Computed values

monoclinic chlorate of potash
functional: LAK
lattice constant a: 4.585 Å
b-axis length: 5.514 Å
lattice constant c: 6.760 Å
beta: 107.36 degrees
measured: a = 4.657, b = 5.591, c = 7.099 Å (single crystal, single-crystal X-ray diffraction, on the paper's own axes)

scacchite (MnCl2) (R-3m)
functional: r²SCAN+rVV10
Mn spin moment: 4.43 Bohr magnetons

orthorhombic barium hydride
functional: PBEsol
formation enthalpy: -0.6 eV atom⁻¹
measured: formation enthalpy -190.1 kJ/mol (298.15 K, direct hydrogenation calorimetry of Ba)

monoclinic Ga₄SnS₇ (gallium tin sulfide) (Pc)
functional: HSE06, corrected for spin-orbit coupling
computed min. direct gap: 3.38 eV
measured: band gap 3.1 eV